Simulation summary

crystal & space group & case & functional & remark & result & lab value \\
\hline
ATO-type AlAsO4 with Cd and a proton & - & - & r²SCAN-D4 geometry with tabulated atomic radii & - & diameter of the largest free sphere (D$_f$) 3.9 Å & - \\
BaAg$_2$S$_2$ & P$\bar{3}$m1, no. 164 & - & r²SCAN+rVV10 & - & average volume per atom 23.6 Å3/atom & volume 23.97 Å³/atom (diffraction) \\
thorianite (ThO$_2$) & - & (111) facet & r²SCAN+rVV10 & - & γ$_{surf}$ 1.17 J m-2 & - \\
InCl & P4/nmm, no. 129 & - & r²SCAN+rVV10 & - & formation energy per atom -0.98 eV/atom & InCl (cubic, P213): formation enthalpy -186 kJ/mol, or -0.964 eV/atom \\
LaTc$_4$Si$_2$ & Cmmm, no. 65 & - & PBE & - & formation energy per atom -0.50 eV/atom & - \\
GaTi$_4$VO$_{12}$ & Cmm2, no. 35 & (110) facet & HSE06, with the vacuum from r²SCAN+rVV10 & - & HSE06 ionization potential 8.57 eV; HSE06 electron affinity 6.01 eV & - \\
AlSb grown cation-first on GaSb that is strained by +1% & - & - & VASP (LAK) & positive if it keeps its carrier in the second material & offset between the valence band maxima 0.513 eV; conduction-band discontinuity ΔE$_C$ 0.524 eV & - \\
CN|Si2Ge1|H at +1% strain with 6×10¹² electrons per cm² & - & - & VASP (PBE, rigid bands) & - & electric-field-induced band gap shift -92 meV; applied gate voltage -2.77 V; capacitance equivalent thickness 1.86 nm & - \\
BaAl$_3$ & P$\bar{1}$, no. 2 & spin-restricted & r2SCAN & - & mass per unit volume 3.54 g/cm^3; atomization energy per atom 3.46 eV/atom; DOS at the Fermi level 0.175 per eV per atom & - \\
H–Si–Si–NH2 dimers at −0.5% strain & - & - & VASP (PBE, half hole) & - & 2p core-level shift (CLS) of the left silicon atom 0.29 eV; Si 2p core-level shift of the right atom 0.68 eV & - \\
wurtzite AlAs & P6$_3$mc, no. 186 & - & QSGW with the vertex & - & quasiparticle band gap from QSGW including vertex corrections 2.82 eV; vertex-corrected QSGW direct band gap 2.97 eV & AlAs (F-43m): band gap 2.17 eV (298 K), smallest direct gap 3.02 eV \\
Gd3Y2Pt2Pb & I-42m & - & r2SCAN & - & formation energy per atom -0.93 eV/atom & - \\
Ca$_2$Ir & I4/mcm, no. 140 & - & PBE & - & formation energy per atom -0.29 eV/atom & - \\
Rb$_4$CdO$_3$ & C2/m, no. 12 & - & r2SCAN & - & calculated band gap 1.50 eV & - \\
MoTe$_2$ with 10^15.8 arsenic dopant atoms per cubic centimetre, synthesized at 800 °C with the anion share set to 0.4 & - & - & VASP (PBEsol with hybrid band edges) & - & log₁₀(p/cm⁻³) 15.32; dopant chemical potential relative to saturation -0.907 eV & - \\
Pd2Bi & I4/mmm & - & r2SCAN & - & mass per unit volume 12.56 g/cm^3; decomposition energy (negative if stable) 31 meV per atom; atomization energy per atom 3.73 eV/atom; DOS at the Fermi level 0.39 per eV per atom & - \\
H3CO–Si(O)(O)–Si(NH)(O)–NH2 dimers at +1.5% strain & - & - & PBE & - & ΔE(strain + steric) 1.50 eV per dimer; ionisation energy I 3.10 eV & - \\
Y2CuO2I3 & Pm & (001) surface & r²SCAN+rVV10 & - & γ$_{surf}$ 0.13 J m-2 & - \\
ordered Ta$_{0.5}$Nb$_{0.5}$C & P6$_3$/mmc, no. 194 & - & r2SCAN & - & average volume per atom 11.2 Å3/atom & - \\
NbC/AlN (14 ML)/GaN at −2% strain with In in channel layer 4 & - & - & our DFT code (PBE) & planes in order from the GaN & areal carrier density 25.4 10¹²/cm²; avg. barrier height 2.07 eV; smallest buckling amplitude among the nitride planes 0.60 Å; depth of the confined electron gas 8.09 Å; subband spacing 1.15 eV & - \\
NbReO6 & C2 & - & r²SCAN+rVV10 & - & formation energy per atom -2.19 eV/atom & - \\
(111)-oriented germanium with 66.7% H and 33.3% Sb surface coverage at +0.7% strain & - & - & PBEsol & - & energy of grafting -0.192 eV per site & - \\
ZrTiSb & I4/mmm & (001) surface & PET-MAD (on structures that it relaxed, not DFT) & - & H$_2$ dissociation barrier starting from the gas-phase molecule, with energies and relaxed structures from a machine-learned interatomic potential 0.52 eV; dissociation barrier of adsorbed H$_2$ (MLIP, on MLIP-relaxed structures) 0.77 eV & - \\
Ba$_3$AlN$_3$ & P6$_3$/m, no. 176 & - & r2SCAN & - & magnetization M 0.00 Bohr magnetons per atom & - \\
IrPtSi & Pnma, no. 62 & (112) facet & r2SCAN & - & γ$_{surf}$ 1.70 J m-2 & - \\
Li$_2$PdH$_2$ & I4/mmm, no. 139 & - & r2SCAN & - & magnetization M 0.00 Bohr magnetons per atom & - \\
LaPdGe & I4$_1$md, no. 109 & (112) facet & r2SCAN & - & γ$_{surf}$ 1.01 J m-2 & - \\
Li$_2$ZnF$_4$ & P4$_1$22, no. 91 & - & r2SCAN & - & formation energy per atom -2.92 eV/atom & - \\
ThUAl$_6$ & Fm$\bar{3}$m, no. 225 & - & PBE & - & site magnetic moment (max.) 2.14 Bohr magnetons; magnetization 0.19 T; absolute value of the spin polarization at E$_F$ 42 %; energy of the lowest non-ferromagnetic order relative to the ferromagnetic state 14 meV per magnetic atom & - \\
BiSbBr$_6$ & R3, no. 146 & (01$\bar{1}$2) facet & optB86b-vdW & - & γ$_{surf}$ 0.23 J m-2 & - \\
marcasite-type RuSb2 & Pnnm & (010) surface & r²SCAN+rVV10 & - & γ$_{surf}$ 1.44 J m-2 & - \\
SrAl$_2$O(BO$_3$)$_2$ & R$\bar{3}$c, no. 167 & - & r2SCAN & - & mass per unit volume 2.73 g/cm^3; decomposition energy (negative if stable) 21 meV per atom; atomization energy per atom 6.50 eV/atom & - \\